Crystal; Symmetry; Case; experiment; Theory; Remark; Result
Cr2TiW2N5; P3m1; -; -; OFR2; -; calculated band gap 0.00 eV
Cd2La3YO8; Amm2; -; -; TASK; -; average electron effective mass 0.71 m_e
V4GaGeC2; P-6m2; -; -; DFT (r2SCAN); -; calculated band gap 0.00 eV
Ru2Sb3; R-3c; -; -; DFT (LDA); doubtful: it includes the strain energy of another functional's geometry; E_form -0.11 eV per atom
TiMo4Ge3; I4/mmm; -; -; hybrid DFT (HSE06); -; bulk modulus K 193 GPa
Hf7W6O30; P3; -; -; DFT (r2SCAN); without LO-TO splitting; maximum zone-center phonon frequency (no LO-TO splitting) 977 1/cm
Fe4CoPt3; P4/mmm; -; -; EAM (force field); -; "shear modulus (VRH average) 38.63 GPa; Young's modulus (Voigt–Reuss–Hill average) 107.3 GPa; C11 295.1 GPa; C12 149.1 GPa; C13 186.1 GPa; C33 163.1 GPa"
Pt4Pd5; I4/mmm; external pressure of 4 GPa; -; DFT (r2SCAN); -; "cell length a 9.913 angstrom; lattice parameter c 2.748 angstrom; density 16.14 g/cm3; average nearest-neighbor distance 2.701 angstrom; shortest Pd–X distance (X in the first shell) 2.701 angstrom; d_max from Pd to its first coordination shell 2.748 angstrom"
YHfNi2; P4/mmm; in the unit cell of YHfIr2; -; DFT (LDA); -; calculated band gap 0.00 eV
6H-Ba3SrTa2O9; -; external pressure of 6 GPa; Ba3SrTa2O9 (P63/m) at ambient pressure: volume 16.35 Å³/atom (diffraction); MACE-MPA-0 (machine-learned potential); -; volume 16.1 Å³/atom
RhCoRu2Ni2; Cm; -; -; hybrid DFT (HSE06); doubtful: the run may have ended in a false, metastable or unconverged electronic or spin state; net magnetic moment μ 1.11 μB per atom
β-indium(II) selenide; -; -; a = 4, c = 16.62 Å (powder, X-ray diffraction), density 5.55 g/cm³ (hexagonal); HSE06+D3; -; "cell length a 4.026 angstrom; lattice parameter c 17.24 angstrom; density 5.319 g/cm3; average nearest-neighbor distance 2.639 angstrom; shortest Se–X distance (X in the first shell) 2.639 angstrom; d_max from Se to its first coordination shell 2.639 angstrom"
ordered CdSe0.5Te0.5; P3m1; -; -; DFT (r2SCAN); -; E_form -0.64 eV per atom
ordered Mo0.25W0.75Te2; Imm2; -; -; r²SCAN+rVV10; doubtful; mh* (harmonic average over directions) 1.260 m_e
CsMg2Zn2As3; Pmmm; -; -; PET-MAD-S 1.6 (machine-learned potential); -; E_form -0.64 eV per atom
YInPb2O7; Imma; in the unit cell of YInRu2O7; -; evGW0@r²SCAN; -; calculated lowest direct bandgap 2.303 eV